| Crystal | Space group | Case | Functional | Remark | Work function [eV] | observed |
|---|---|---|---|---|---|---|
| SnBi | Cmce | (001) surface, 13.0 Å film | GGA-PBEsol | - | 4.1 | - |
| (001) PdTeSe surface | C2/m, No. 12 | thickness t = 5.8 Å | GGA-PBE | - | 4.6 | - |
| WSiC2 | R3m | (11-20) surface, 7.7 Å film | WC | - | 4.6 | - |
| (10$\bar{1}$0) palladium silicide surface | P$\bar{6}$2m, No. 189 | thickness t = 5.6 Å | r²SCAN | - | 4.7 | Pd2Si (P-62m): work function 5.1 eV |
| (111) CaF2-type nickel disilicide surface | - | thickness t = 18.7 Å | WC | - | 4.6 | NiSi2 (Fm-3m): work function 5.03 eV |
| (10$\bar{1}$0) magnesium germanium nitride surface | R$\bar{3}$m, No. 166 | thickness t = 5.1 Å | GGA-PBEsol | - | 3.6 | - |
| (0001) TaGeSi surface | P3$_{2}$12, No. 153 | thickness t = 6.6 Å | GGA-PBEsol | - | 4.3 | - |
| (100) Ga$_{2}$AlNAs$_{2}$ surface | I$\bar{4}$m2, No. 119 | thickness t = 7.5 Å | LDA | - | 4.9 | - |
| In2GaSeS3 | P3m1 | sheet, 2 layers | r2SCAN+D3(BJ) | doubtful | 4.3 | - |
| (100) PbRuO$_{4}$ surface | P$\bar{4}$2$_{1}$m, No. 113 | thickness t = 7.1 Å | GGA-PBE | - | 5.2 | - |
| (100) Ti$_{2}$CoNiSi$_{2}$ surface | Pmn2$_{1}$, No. 31 | thickness t = 7.3 Å | PW91 | - | 4.2 | - |
| SrAlGe | P-6m2 | (11-20) surface, 6.4 Å film | r²SCAN | doubtful | 3.5 | - |
| (100) WGeSi surface | I4mm, No. 107 | thickness t = 4.9 Å | GGA-PBEsol | - | 4.8 | - |
| (100) FeNiB$_{2}$ surface | Pmn2$_{1}$, No. 31 | thickness t = 4.6 Å | GGA-PBE | doubtful | 5.1 | - |
| (101) L10 iron platinum surface | P4/mmm, No. 123 | thickness t = 8.7 Å | GGA-PBE | - | 4.9 | - |
| (100) LaFeSi surface | P4/nmm, No. 129 | thickness t = 6.1 Å | GGA-PBEsol | - | 2.7 | LaFeSi (P4/nmm): work function 3.2 eV (powder) |
| NbMoS$_{3}$Se | - | chlorine replacing sulfur (site 1 of 3) in a sheet, 16.7% Cl substitution | GGA-PBE | - | 5.5 | - |
| (11$\bar{2}$0) tungsten dinitride surface | P6$_{3}$/mmc, No. 194 | thickness t = 4.4 Å | GGA-PBE | - | 3.8 | - |
| (100) ThSbTe surface | P4/nmm, No. 129 | thickness t = 6.6 Å | GGA-PBEsol | - | 3.6 | - |
| (001) Co$_{2}$NiSi$_{6}$ surface | Immm, No. 71 | thickness t = 22.5 Å | WC | - | 4.9 | - |
| (001) rutile vanadium dioxide surface | - | thickness t = 4.2 Å | GGA-PBEsol | - | 4.8 | VO2 (P21/c): work function 4.81 eV |
| (0001) W$_{3}$Mo surface | R$\bar{3}$m, No. 166 | thickness t = 3.7 Å | GGA-PBEsol | - | 4.1 | - |
| SrPdCdGa2 | P4/nmm | (110) surface, 4.4 Å film | GGA-PBEsol | - | 3.1 | - |
| (0001) corundum-type rhodium(III) oxide surface | - | thickness t = 4.7 Å | HSE06 | - | 5.1 | - |